First-principles data

| Formula | Space group | System | Method | Remark | Result | expt. |
|---|---|---|---|---|---|---|
| C5OTi6 | C2/m | - | LAK | - | calculated Eg 0.00 eV | - |
| wurtzite AsGa | - | -3% biaxial strain in the (11-20) plane | MN15 | - | calculated Eg (direct) 2.522 eV | unstrained AsGa (zincblende, F-43m): band gap = 1.43 eV |
| Al4CoNiRu2 | P4mm | - | DFT (PBEsol) | - | compression modulus 198 GPa | - |
| Mn2SiV | P4/mmm | -1.5% biaxial strain in the (001) plane | CHGNet 0.3.0 (machine-learned potential) | doubtful: it relaxed to a cell whose proportions differ from the given one's by over 8% | atomic volume 11.4 A^3/atom | - |
| C4Ge3Si | P-6m2 | +1% uniaxial strain along [11-20] | rev-vdW-DF2 | - | atomic volume 15.3 A^3/atom | - |
| AsMoO5 | C2/c | at 4 GPa | DFT (PBEsol) | - | atomic volume 12.3 A^3/atom | - |
| C8H6F3NO | P-1 | at 3 GPa | HSE06+D3(BJ) | without LO-TO splitting | highest-frequency Γ mode without LO–TO splitting 3499 cm^-1 | - |
| Cu3FO4S | P-43m | - | MGGAC | - | electronic DOS in a window of about ±0.2 eV centered on the Fermi energy 0.541 states/eV per atom | - |
| BiMn2F9 | P-3m1 | - | DFT (PBEsol) | - | atomic volume 16.6 A^3/atom | - |
| C12H14MnN4O14 | P-1 | - | LDA+U | - | magnetic moment per atom 0.11 μB per atom | - |
| Ca3Mg4Sr | P4/mmm | - | HISS | - | electronic DOS in a window of about ±0.2 eV centered on the Fermi energy 0.760 states/eV per atom | - |
| CrSn2O6 | P42/mnm | -1.6% uniaxial strain along [110] | v2-sregTM | - | highest spin moment of any atom 1.945 Bohr magnetons; optical transition energy (median) 4.904 eV | - |
| Ag3Al2PdZr2 | P3m1 | - | DFT (PBEsol) | - | calculated Eg 0.00 eV | - |
| Ga2HgSSe3 | P1 | - | PBE0 | - | calculated Eg (direct) 2.639 eV | - |
| PbSnV6 | Pm-3 | - | DFT (PBEsol) | - | ΔHf 0.04 eV per atom | - |
| As2GePb | Fdd2 | - | N12 | doubtful: it relaxed to a cell whose proportions differ from the given one's by over 8% | electronic DOS in a window of about ±0.2 eV centered on the Fermi energy 0.125 states/eV per atom | - |
| Mo | - | -0.75% biaxial strain in the (111) plane | PET-MAD-S 1.6 (machine-learned potential) | - | atomic volume 15.7 A^3/atom | unstrained Mo (Im-3m): volume = 15.59 Å³/atom (diffraction) |
| Al2Ba2O9SnSr | P-3m1 | +1.5% biaxial strain in the (0001) plane | PET-OMat-S (machine-learned potential) | - | total energy per atom referenced to zero strain 5.023 meV/atom; average in-plane stress (σxx + σyy)/2 (tensile > 0) 4.105 GPa | - |
| kyanite (Al2O5Si) | - | +3% uniaxial strain along [010], other dimensions held | TM | - | calculated Eg (direct) 5.646 eV | unstrained Al2O5Si (kyanite, P-1): band gap = 9.4 eV (300 K, normal-incidence specular reflectance) |
| AlMn2 | I4/mmm | - | r2SCAN meta-GGA | - | electronic DOS in a window of about ±0.2 eV centered on the Fermi energy 0.922 states/eV per atom; average electron speed at the Fermi level 2.259 10⁵ m/s | - |
| Ge2Ni3Ru3Si2 | Cm | - | PET-OMat-S (machine-learned potential) | - | polycrystalline shear modulus in the Voigt-Reuss-Hill approximation 54.09 GPa; E_VRH 145.9 GPa; Poisson's ratio νH in the Hill approximation 0.348; longitudinal sound velocity vl (polycrystalline) 5.379 km s⁻¹; transverse sound velocity vt of the polycrystalline aggregate 2.594 km s⁻¹; ΘD (elastic) 359.7 K | - |
| NiTeTl | C2/m | - | PET-OMat-S (machine-learned potential) | without LO-TO splitting | highest-frequency Γ mode without LO–TO splitting 245 cm^-1 | - |
| Lu5FeAg4 | P4/mmm | - | DFT (PBEsol) | - | electronic DOS in a window of about ±0.2 eV centered on the Fermi energy 0.828 states/eV per atom; spin polarization P close to the Fermi level -23.04 %; highest spin moment of any atom 1.326 Bohr magnetons | - |
| CoHfIrZr | F-43m | - | r2SCAN meta-GGA | not the ground state | ΘD (elastic) 312.4 K | - |
| PtRhNiAl3 | I4/mmm | - | SCAN+rVV10 | - | electronic DOS in a window of about ±0.4 eV centered on the Fermi energy 0.359 states/eV per atom | - |
| B2TiV | Pmc2_1 | at 10 GPa | BEEF-vdW | - | calculated Eg 0.00 eV | - |
| C4H3N3 | Pc | - | rVV10 | doubtful | electron effective mass m* 3.20 m_e | - |
| Sr2Os4GeP3 | Amm2 | at 3 GPa | DFT (PBEsol) | - | calculated Eg 0.00 eV | - |
| Ba2HP | P4/nmm | - | HSE06 hybrid DFT | - | theoretical density 4.646 g/cm^3; average nearest-neighbor distance 2.726 Å; cell parameter a 4.917 Å; unit-cell edge length c 9.068 Å; average distance from the P site to its 14 nearest neighbors 3.581 Å | - |
| CuInSe | R-3m | - | r2SCAN meta-GGA | doubtful: the k-mesh, or the interpolation on it, may be too coarse | electronic DOS in a window of about ±0.4 eV centered on the Fermi energy 0.372 states/eV per atom | - |
| hexagonal O8U3 | - | - | TASK | - | magnetic moment per atom 0.18 μB per atom | - |
| InMnRh2 | P4/mmm | +1% biaxial strain in the (001) plane | AM05 | - | magnetic moment per atom 1.10 μB per atom | - |